First-principles data

formula	space group	case	experiment	theory	remark	atomic volume [Å³ per atom]
tetragonal AlHfMg2	No. 123	-	-	HSEsol	-	19.3
Sn3Si	Imm2	at 0.5 GPa	-	GGA-PBEsol	-	30.2
tetragonal ClCuLaNb2O7	No. 123	-	-	r²SCAN	-	14.6
trigonal PtS6SnZr	No. 156	under biaxial strain of -0.5% in the (0001) plane	-	rev-vdW-DF2	-	21.1
monoclinic Fe2P4RhRu	No. 6	-	-	r²SCAN	-	12.4
orthorhombic As3CsK	No. 69	-	-	GGA-PBEsol	-	35.0
orthorhombic ordered Si0.5Ge0.25Sn0.25	No. 25	under biaxial strain of +4.5% in the (001) plane	-	GGA-PBEsol	-	25.1
Ga4AlB3As8	Pmm2	-	-	GGA-PBEsol	-	19.1
orthorhombic Ge4Nb3Ti4	No. 71	-	-	GGA-PBEsol	-	16.4
InGaSSe	R3m	-1.6% biaxial strain in the (0001) plane	-	CHGNet 0.3.0+D3(BJ) (machine-learned potential)	-	24.1
HfZr3S3Se5	Cm	at 8 GPa	-	GFN1-xTB (tight binding)	doubtful: it relaxed to a cell whose proportions differ from the given one's by over 8%	20.6
hexagonal CGa2Mo2	No. 194	[0001] axis strained uniaxially by -1.6%	-	r²SCAN	-	14.4
Ag2WBr6	R-3	-	-	rev-vdW-DF2	-	27.0
NbCu2CoAl2	Pmma	+1% uniaxial strain along [010]	-	GGA-PBEsol	-	13.0
hexagonal NiRu9	No. 187	under biaxial strain of -1.2% in the (0001) plane	-	GFN1-xTB (tight binding)	-	13.7
orthorhombic GaPd2SbTi2	No. 40	external pressure of 2.5 GPa	-	PET-OMat-S+D3(BJ) (machine-learned potential)	-	17.9
Sr2HfFeO6	Fm-3m	-	-	r²SCAN	-	12.1
hexagonal AsKSn	No. 186	under biaxial strain of +2% in the (10-10) plane	unstrained AsKSn (P63mc): volume 31.21 Å³/atom (diffraction)	WC	-	31.8
BaGd2S3	C2/m	-	-	r²SCAN	-	24.8
CaF2	Fm-3m	-3% biaxial strain in the (110) plane	unstrained CaF2 (Fm-3m): volume 13.59 Å³/atom (298 K, diffraction)	SCAN+rVV10	-	12.9
CsCl-type uranium antimonide	-	-	USb (Fm-3m): volume 29.85 Å³/atom (diffraction)	r²SCAN	-	26.5
tetragonal HfMgPtZn	No. 131	under biaxial strain of +2.4% in the (001) plane	-	HSEsol+SOC	-	17.2
triclinic GeHg3O4	No. 1	under biaxial strain of +1.5% in the (100) plane	-	rev-vdW-DF2	-	18.2
trigonal arsenic monosulfide	No. 164	-	AsS (P21/c): volume 24.91 Å³/atom (293 K, diffraction)	LDA	doubtful: it relaxed to a cell whose proportions differ from the given one's by over 8%	19.2
VPd3	Pm-3m	+4.5% uniaxial strain along [001]	unstrained VPd3 (I4/mmm): volume 14.34 Å³/atom (diffraction)	PET-OMat-S (machine-learned potential)	-	15.0
Ti2WP2	P4/mbm	-	-	HSE06	-	13.9
Ca3Zn3Cd	Imm2	-	-	WC	-	23.9
tetragonal FeGa5Ta	No. 123	under biaxial strain of -2.25% in the (001) plane	-	r²SCAN	-	14.8
orthorhombic Bi2NiO6	No. 58	-	-	r²SCAN	-	13.9
orthorhombic KLaO6Ti2	No. 38	-	-	SevenNet-0 (machine-learned potential)	-	12.3
trigonal CN3Nb3Ti	No. 156	under biaxial strain of -0.8% in the (0001) plane	-	OFR2	-	10.6
orthorhombic Mg3Ti5	No. 65	-	-	EAM (force field)	-	19.3